Al5 Ni2 Zr1 in I4/mmm, tetragonal / SG4 / volume: 14 Å³ per atom
AuGaTe2 in I-42d / r²SCAN / volume: 30 Å³ per atom
Cd1 Mg1 Pb2 Se6 Sn2 in C2, monoclinic / r²SCAN / volume: 26 Å³ per atom
Co2 Ge2 La1 in I4/mmm, tetragonal / PBEsol / volume: 17 Å³ per atom
Cs2 F5 Na1 Nb1 O1 in I4mm, tetragonal / SevenNet-0 (machine-learned potential) / volume: 18 Å³ per atom
Ba2 Ca1 Sr1 Te4 in P2/m, monoclinic / HSE06 / volume: 39 Å³ per atom
4Hb-tantalum disulfide, ε_biax = +1.5% in the (0001) plane / rev-vdW-DF2 / volume: 19 Å³ per atom [experiment: unstrained TaS2 (Fmm2): volume = 35.06 Å³/atom (diffraction)]
Au2 Nb2 V1 in I4/mmm, tetragonal / HSE06 / volume: 17 Å³ per atom
Br5 Cl1 Ti2 in Amm2, orthorhombic / rVV10 / volume: 27 Å³ per atom
h-zirconium ruthenium phosphide in P-62m, hexagonal, ε_biax = +0.5% in the (11-20) plane / PET-OMAD-S (machine-learned potential) / volume: 15 Å³ per atom
HfNiAl in P-62m, -1.2% uniaxial strain along [1-100] / PBEsol / volume: 15 Å³ per atom
PtCu3 in Pmm2, -2% uniaxial strain along [010] / PET-OMat-S (machine-learned potential) / volume: 13 Å³ per atom
lonsdaleite germanium, ε_biax = +1.5% in the (11-20) plane / PET-OMAD-S (machine-learned potential) / volume: 23 Å³ per atom [experiment: unstrained Ge (Fd-3m): volume = 22.63 Å³/atom (diffraction)]
Na2 Pt1 S2 in Immm, orthorhombic, uniaxial strain ε = +1.6% along [010] / optPBE-vdW / volume: 21 Å³ per atom
wurtzite cadmium selenide in P63mc, hexagonal, uniaxial strain ε = +2.4% along [1-100] / MACE-MPA-0+D3(BJ) (machine-learned potential) / volume: 29 Å³ per atom [experiment: unstrained CdSe (P63mc): volume = 28.05 Å³/atom (diffraction)]
Cs2CrBr6 in Fm-3m, +1% uniaxial strain along [110] / r²SCAN / volume: 34 Å³ per atom
AgCu3Al3 in I4mm / HSE06 / volume: 14 Å³ per atom
Ge3 Pu1 in P4/mmm, tetragonal / r²SCAN / volume: 19 Å³ per atom
Ca3IrO6 in Fm-3m / PBEsol (remark: doubtful) / volume: 13 Å³ per atom
Ca1 Ge1 Se4 Sn1 Sr1 in P1, triclinic / r²SCAN / volume: 28 Å³ per atom
Ga2 In4 Se3 Te3 in P3m1, trigonal, ε_biax = +1.2% in the (0001) plane / r2SCAN+D3(BJ) / volume: 31 Å³ per atom
FePtP6 in C2/m / PET-OMat-S (machine-learned potential) / volume: 16 Å³ per atom
HgZn4S2Se3 in R3m, -0.8% biaxial strain in the (10-10) plane / Stillinger-Weber (force field) / volume: 22 Å³ per atom
Co3 Fe1 Mn1 Ni3 in Cccm, orthorhombic / PBEsol / volume: 11 Å³ per atom
Mg4CdSe2Te3 in R3m / PBEsol / volume: 31 Å³ per atom
Ca1 O8 P2 Ti1 in C2/m, monoclinic, ε_biax = +3.6% in the (100) plane / r²SCAN / volume: 13 Å³ per atom
Al6 As8 Ga1 In1 in Cm, monoclinic / r²SCAN / volume: 24 Å³ per atom
NaCu2LaAs2 in P-3m1 / PBEsol / volume: 20 Å³ per atom
rock salt tantalum carbide, ε_biax = -1.2% in the (111) plane / LAK / volume: 11 Å³ per atom [experiment: unstrained TaC (Fm-3m): volume = 11.04 Å³/atom (diffraction)]
O9 Pb2 Sn1 Zr3 in Cmmm, orthorhombic / MACE-MPA-0 (machine-learned potential) / volume: 15 Å³ per atom
Co1 Rh8 in I4/mmm, tetragonal, at a pressure of 2 GPa / PET-OMat-S (machine-learned potential) / volume: 14 Å³ per atom
Al5 Co2 Ni1 in R-3m, rhombohedral, at a pressure of 1.5 GPa / MEAM (force field) / volume: 14 Å³ per atom